Simulation summary

HSE06 gives Pt2Ge2TeSe in P21 (-1% [010] uniaxial strain) a distance from tellurium to the furthest atom in its first coordination sphere of 2.638 Å and a mean strain normal to the load axis of 0.203 %.

PET-OMat-S (machine-learned potential) predicts that Ru2Sr2CP2 in C2/m has a compression modulus of 78 GPa.

AM05 predicts that Ti3Sn in Cmcm (-4.5% biaxial strain in the (001) plane, other dimensions held) has an electronic density of states near the Fermi level (within about 0.2 eV) of 0.862 states/eV per atom, a ΔE vs. the undeformed cell of 75.45 meV/atom and a half-trace of the in-plane stress tensor (compression negative) of -16.66 GPa.

r2SCAN+rVV10 predicts that MnRe2O8 in P-3m1 (+1.5% biaxial strain in the (0001) plane) (remark: not the ground state) has an a of 5.911 Å, an average distance from each atom to its closest neighbor of 1.760 Å, a shortest center-to-vertex distance in the Mn coordination polyhedron of 2.110 Å and a distance from manganese to the furthest atom in its first coordination sphere of 2.110 Å. As measured, unstrained MnRe2O8 (P-3m1) has a = 5.866 Å (single crystal, 295 K, single-crystal X-ray diffraction).

SevenNet-l3i5 (machine-learned potential) gives Ni2Rh3 in R-3m an atomic volume of 13 A^3/atom.

HSE06 predicts that HfPtO4 in I41md has a calculated lowest direct bandgap of 2.841 eV.

vdW-DF-cx gives Ga3HgIr4 in P4/mmm an atomic volume of 15 A^3/atom.

r²SCAN gives BaLaCuS2Se in Cmcm a distance from lanthanum to the furthest atom in its first coordination sphere of 2.968 Å.

PBEsol gives AuCo4Ta in F-43m a C44 of 111.2 GPa, a maximum local spin moment of 0.808 Bohr magnetons, a ν (Hill average) of 0.308, a longitudinal wave speed c_L in a polycrystal of 5.260 km/s, an isotropic aggregate V_S of 2.769 km/s and a Debye temperature from elastic constants of 400.9 K.

HISS gives Ni3InSnS2 in R-3m (-1.5% biaxial strain in the (0001) plane) an atomic volume of 16 A^3/atom.

LDA gives C10H6N4O4 in Fmmm (under 1 GPa pressure) a calculated E_g of 1.6 eV.

rMS-RPBEl predicts that Mo2Y5O12 in C2/m (+3% [100] uniaxial strain) has a net spin moment of 0.1 Bohr magnetons per atom.